DFT results

K2ThCu2S4 [C2/m], at 4.5 GPa by r2SCAN (remark: without LO-TO splitting) -> highest phonon wavenumber at q = 0 (without LO–TO splitting) 332 cm-1
Rb3TlCl4 [I4/mmm] by rev-vdW-DF2 -> E_form -1.90 eV/atom
KNaMg2Si4O10F2 [C2/m], -4.5% uniaxial strain along [100] by AM05 -> theoretical VBM–CBM gap 5.49 eV
FeRuB2 [Imm2] by HISS (remark: doubtful) -> theoretical VBM–CBM gap 0.52 eV
Ca3GaO [Pm-3m], +1.6% biaxial strain in the (001) plane by HSE06 (remark: doubtful: the k-mesh, or the interpolation on it, may be too coarse) -> E_strained − E_unstrained 4.080 meV/atom, average in-plane normal stress (+ tensile, − compressive) 1.729 GPa
AgScTe2 [P-4m2] by PET-OMat-S (machine-learned potential) -> E_form -0.67 eV/atom
Zr4V2C3 [P31m] by PBEsol -> E_form -0.48 eV/atom
MgIrZn [Imma] by PBEsol -> speed of sound (longitudinal, polycrystalline) 4.787 km/s, transverse sound velocity vt of the polycrystalline aggregate 2.567 km/s, θD^el 342.1 K
LiGaSTe [Cc] by LDA (remark: doubtful) -> conduction-band effective mass 0.41 m_e
SeS [P1] by rVV10 (remark: doubtful: it relaxed to a cell whose proportions differ from the given one's by over 8%) -> theoretical min. direct gap 1.233 eV
B5N3PAs [Imm2] by PET-OMat-S (machine-learned potential) -> lowest optical-branch frequency at the BZ center (negative for an imaginary mode) 160.4 cm-1, direction-averaged lattice contribution to the thermal conductivity at room temperature 60.82 W/mK, direction-averaged lattice contribution to the thermal conductivity at room temperature with every element isotopically pure 63.50 W/mK
Na7TaO6 [R3] by r2SCAN -> lowest optical-branch frequency at the BZ center (negative for an imaginary mode) 74.40 cm-1, average electronic part of the relative permittivity 3.040, mean long-wavelength refractive index 1.744, optical anisotropy Δn (ne − no) -0.023
CaPbGa2O5 [Cm] by MACE-MPA-0+D3(BJ) (machine-learned potential) -> modulus of rigidity (Hill average) 45.65 GPa, Hill Young's modulus EH 121.3 GPa, max. Γ phonon freq. (computed cell) 699.7 cm-1, enthalpy of mixing ΔH_mix from the Ima2 end members Ca2Ga2O5 and Pb2Ga2O5 16.36 meV/atom, Poisson's ratio (Hill) 0.328, speed of sound (longitudinal, polycrystalline) 5.224 km/s
Sc2AlN3 [I4/mmm], +1.5% uniaxial strain along [001] by HSE06 -> mean transverse strain ε_trans -0.380 %
SnGe3Pb8 [P3m1] by r2SCAN -> E_form 0.21 eV/atom
1T-platinum(IV) sulfide, +2.25% shear strain between [1-100] and [0001] by HSE06+D3 (remark: without LO-TO splitting) -> highest phonon wavenumber at q = 0 (without LO–TO splitting) 353 cm-1 [experimental value: PtS2 (P-3m1): highest zone-centre phonon 343 cm⁻¹ (film, Raman)]